Calculated properties

According to HSE06, a (001)-oriented Ca<sub>2</sub>RhF<sub>8</sub> surface [C2/m] (4.2 Å thick film) has a surface energy of 0.29 J/m².
At the r2SCAN level, a (11-20)-oriented Sr<sub>2</sub>SbBr surface [R-3m] (4.7 Å thick film) shows an ionization energy of 3.90 eV.
At the r2SCAN+D3(BJ) level, P substituting for Se in 2H-NbSe2 [P63/mmc] (1 in 16) shows a substitution energy of 1.11 eV.
According to HSE06, Hf<sub>2</sub>GeN [P6<sub>3</sub>/mmc] has a computed band gap of 0.00 eV.
At the vdW-DF2 level, Co<sub>4</sub>CuAgSn<sub>8</sub> [C2/m] (remark: doubtful: it includes the strain energy of another functional's geometry) shows a formation energy of 0.22 eV per atom.
According to SOGGA, Mg<sub>2</sub>CeSi<sub>2</sub> [P4/mmm] has a volume of 19.9 Å³ per atom. Measurements on Mg2CeSi2 (P4/mmm) find a volume of 20.83 Å³/atom (diffraction).
According to PBEsol, a (001)-oriented Gd<sub>2</sub>ZrO<sub>5</sub> surface [Cmcm] (16.3 Å thick film) has an electron affinity of 1.26 eV.
According to WC, a (100)-oriented In<sub>2</sub>GaAlTe<sub>4</sub> surface [C2] (10.5 Å thick film) (remark: doubtful: it includes the strain energy of another functional's geometry) has a surface energy of 0.36 J/m².
According to LDA, the neutral point defect V<sub>P</sub> (site 2 of 4) in In<sub>5</sub>Ga<sub>3</sub>P<sub>4</sub>As<sub>4</sub> [R3m] (supercell size: 48 atoms, reference: pure elements) (remark: doubtful: it includes the strain energy of another functional's geometry) has a formation energy of 2.91 eV.
According to r2SCAN, ZrPbO<sub>4</sub> [I4<sub>1</sub>/a] has a formation energy of -2.31 eV per atom.
According to HSE06, CsCaHF<sub>2</sub> [P4/mmm] has a bulk modulus of 39 GPa.
At the rVV10 level, Rb<sub>2</sub>CdSnCl<sub>6</sub> [R-3] shows a volume of 30.4 Å³ per atom.